First-principles data

K6Ni7F21 (R-3)
functional: r2SCAN+U
volume: 12.9 Å³ per atom

Ca2CuO3 (dicalcium cuprate) (Immm)
functional: r2SCAN linear response, mean field
mean-field Néel temperature by linear response: 490 K

27R-SiC (R3m)
functional: r²SCAN
shear modulus: 202 GPa
Young's modulus: 468 GPa
experiment: SiC (phase not stated): shear modulus 168.3 GPa (298 K, sample density 3.128 g/cm3); SiC (α, P63mc): Young's modulus 483 GPa (single crystal, whisker, vendor data)

spinel CdCr2Se4 (Fd-3m)
functional: r²SCAN
volume: 22.6 Å³ per atom
experiment: volume 22.07 Å³/atom (diffraction)

Ba2CaReO6 (Fm-3m)
functional: PBE
net moment: 0.00 μB per atom

PdSeS (P21/c)
functional: HSE06
theoretical least direct gap: 1.64 eV
experiment: PdSeS (alloy, Pbca): band gap 0.65 eV

Y2Ni3B6 (Cmmm)
functional: PBE
volume: 10.6 Å³ per atom

TiTa2Os3Si3 (Ima2)
functional: PBE
volume: 14.7 Å³ per atom

Pr2Mo2Si4C (Cmmm)
functional: PBE
shear modulus: 73.5 GPa
Young's modulus: 187 GPa

SrGa2S4 (strontium thiogallate) (I-4)
functional: vdW-DF3-opt2
net moment: 0.00 μB per atom

MoIBr3 (P-1)
functional: r2SCAN+rVV10
density: 4.79 g/cm³
energy above competing phases: 26 meV/atom
cohesive energy: 2.97 eV/atom

VF2 (vanadium(II) fluoride) (Pbcn)
functional: a study of an altermagnet's splitting in HSE06 (with r2SCAN+U+rVV10's k-mesh correction)
remark: from a coarse k-mesh
mean altermagnetic splitting in HSE06: 0.006 eV